compound  symmetry  case  method  remark  result  experimental value
Sr<sub>2</sub>Mn<sub>2</sub>OSe<sub>2</sub>F<sub>2</sub>  I4/mmm  -  DFT (LDA)  -  highest spin moment of any atom 4.056 μ_B  -
orthorhombic CuGeO3  Pmma  +1% biaxial strain in the (001) plane, other dimensions held  MGGAC  not the ground state  highest spin moment of any atom 0.736 μ_B  -
BaNi<sub>4</sub>O<sub>8</sub>  R-3m  -  DFT-HSE06  -  highest spin moment of any atom 1.726 μ_B  -
manganese gallium selenide (MnGa<sub>2</sub>Se<sub>4</sub>)  I-42m  -  DFT (LDA)  -  highest spin moment of any atom 4.000 μ_B  MnGa2Se4 (I-4): ordered moment 4.8 μB (for Mn, neutron powder diffraction at 4.2 and 3 K)
vanadium disulfide (VS<sub>2</sub>)  R3m  uniaxial strain ε = -3.6% along [1-100]  HISS  -  highest spin moment of any atom 1.107 μ_B  -
CaFeBiHfO<sub>6</sub>  R3  -  PBEsol+SOC  not the ground state  highest spin moment of any atom 3.929 μ_B; largest orbital moment magnitude on any atom 0.023 μ_B  -
TiTaO4  I41md  -  SCAN  -  highest spin moment of any atom 0.804 μ_B  -
CoPtF<sub>6</sub>  R-3  (10-10) biaxial strain, ε = +1.6%  TASK  -  highest spin moment of any atom 2.828 μ_B  -
ZnMnO<sub>3</sub>  R-3  -  AM05  -  highest spin moment of any atom 2.752 μ_B  -
MnIn<sub>2</sub>S<sub>2</sub>Se<sub>2</sub>  P1  keeping the MnGa<sub>2</sub>S<sub>2</sub>Se<sub>2</sub> lattice  vdW-DF-cx+U  -  highest spin moment of any atom 4.503 μ_B  -
PbRuTeO6  P312  +2% biaxial strain in the (0001) plane  DFT-PBEsol  -  highest spin moment of any atom 1.193 μ_B; energy relative to the unstrained structure 9.052 meV atom⁻¹; average in-plane stress (σ<sub>xx</sub> + σ<sub>yy</sub>)/2 (tensile > 0) 5.086 GPa  -
nickel tantalate (NiTa<sub>2</sub>O<sub>6</sub>)  C2/m  -  PBEsol+U  -  highest spin moment of any atom 1.820 μ_B  NiTa2O6 (tri-rutile, P42/mnm): ordered moment 1.93 μB (for Ni, 2 K, neutron powder diffraction)
TiCrNiAl  F-43m  uniaxial strain ε = -1.2% along [001]  DFT-r2SCAN  -  highest spin moment of any atom 3.582 μ_B; energy relative to the unstrained structure 0.583 meV atom⁻¹; axial stress under uniaxial loading (tensile positive) -1.131 GPa  -
ilmenite-type MnNiO<sub>3</sub>  -  -  optB88-vdW+U  -  highest spin moment of any atom 2.927 μ_B  ordered moment 2.2 μB (for Mn, neutron diffraction)
Sr<sub>3</sub>Fe<sub>2</sub>O<sub>5</sub>  Immm  under 6 GPa pressure  v2-sregTM  -  highest spin moment of any atom 2.893 μ_B  Sr3Fe2O5 (Immm): ordered moment 2.76 μB (for Fe, at 1.4 K, by neutron diffraction, on a powder)
MgHg<sub>2</sub>MnTe<sub>4</sub>  P-4m2  -  DFT-r2SCAN  not the ground state  highest spin moment of any atom 4.546 μ_B  -
RuAg<sub>3</sub>  P-6m2  keeping the RuRh<sub>3</sub> lattice  DFT-r2SCAN  doubtful  highest spin moment of any atom 1.194 μ_B  -
Li3UO4  I4/mmm  +1% uniaxial strain along [100]  DFT-r2SCAN  -  highest spin moment of any atom 0.822 μ_B; energy relative to the unstrained structure 0.644 meV atom⁻¹; axial stress under uniaxial loading (tensile positive) 1.950 GPa  -
ordered FrMnBr<sub>0.5</sub>Cl<sub>2.5</sub>  Amm2  +2.4% [100] uniaxial strain, lateral dimensions fixed  RS-DDH  not the ground state  highest spin moment of any atom 4.587 μ_B  -
Ag2CdVTe4  I-42m  -  HSE03  -  highest spin moment of any atom 1.903 μ_B  -
LiFeCl6  P-1  on the lattice of LiRuCl6  DFT-HSE06  -  highest spin moment of any atom 3.130 μ_B  -
MnTe  I-4m2  -  DFT-PBEsol  -  highest spin moment of any atom 3.908 μ_B  MnTe (NiAs type, P63/mmc): ordered moment 5 μB (for Mn)
YCoF<sub>6</sub>  R-3  -  HLE17  -  highest spin moment of any atom 3.141 μ_B  -
CaF2-type chromium dioxide  -  -  r2SCAN+SOC  -  highest spin moment of any atom 2.290 μ_B; largest orbital moment magnitude on any atom 0.023 μ_B  -